At the HSE06 level, orthorhombic WHfSi2 (Imm2, #44) shows a mean atomic volume of 16.1 Å3/atom. At the LDA level, hexagonal TiSiC2 (P63mc, #186) shows a mean atomic volume of 11.3 Å3/atom. According to HSE06, tetragonal CaZnPN (P4/nmm, #129) has a mean atomic volume of 15.8 Å3/atom. According to PBEsol, NaKCl2 (R-3m) has a mean atomic volume of 25.9 Å3/atom. According to PET-OMAD-S (machine-learned potential), tetragonal PdNiGe (P4/nmm, #129) (+1.5% isotropic strain within the (110) plane) has a mean atomic volume of 13.5 Å3/atom. At the PBEsol level, HgZn4SSe4 (R3m) (-0.5% biaxial strain in the (10-10) plane) shows a mean atomic volume of 22.8 Å3/atom. When LaPtSn (Pnma) is measured, the volume is 23.63 Å³/atom (diffraction). At the HSE06 level, LaPtSn (P-6m2) shows a mean atomic volume of 24.9 Å3/atom. According to HSE06, trigonal AgAu2Cu9 (P-3m1, #164) has a mean atomic volume of 13.4 Å3/atom.